DFT results

We ran PBE on Rb2LiInCl6 in P4/mmm, no. 123 (at the lattice parameters of Cs2LiInCl6) and found that its calculated lowest direct bandgap is 1.463 eV.

When Ge4STeSe2 in Pm, no. 6 (-1% isotropic strain within the (001) plane) is calculated with PBEsol, the calculated lowest direct bandgap is 0.701 eV.

When GeSi3O8 in P3m1, no. 156 is calculated with revTPSS, the calculated lowest direct bandgap is 5.194 eV.

Experimentally, unstrained BAs (zinc blende, F-43m) has a smallest direct gap of 4.12 eV (300 K, spectroscopic ellipsometry). When wurtzite BAs (+1.2% isotropic strain within the (0001) plane) is calculated with GW (G0W0@PBE), the calculated lowest direct bandgap is 2.451 eV.

When NaLaZr2O6 in P4/mmm, no. 123 is calculated with PBE, the calculated lowest direct bandgap is 3.375 eV.

We ran PBE on Hf2TiO6 in P-3m1 and found that its calculated lowest direct bandgap is 2.050 eV.

When Sc2InAl2N5 in Immm, no. 71 (at 1.5 GPa) is calculated with LDA, the calculated lowest direct bandgap is 1.490 eV.

When GaAl3AsSb3 in Cm (-1% biaxial strain in the (100) plane) is calculated with HSE06@PBE, the calculated lowest direct bandgap is 1.142 eV.

When vacancy-ordered double perovskite Cs2SnI6 (+1% isotropic strain within the (110) plane) is calculated with PBE+D3, the calculated lowest direct bandgap is 0.274 eV.

We ran HSE06@PBE on Ge3Si3N8 in R3, no. 146 (-3.6% isotropic strain within the (0001) plane) and found that its calculated lowest direct bandgap is 4.790 eV.

We ran TASK on SnPbSi2Ge4 in I-4 (-2% biaxial strain in the (001) plane) and found that its calculated lowest direct bandgap is 0.761 eV.

When a two-dimensional structure of ZrMo2O8 (+3.2% in-plane uniaxial strain perpendicular to the shortest lattice vector) is calculated with HSEsol, the calculated lowest direct bandgap is 4.735 eV.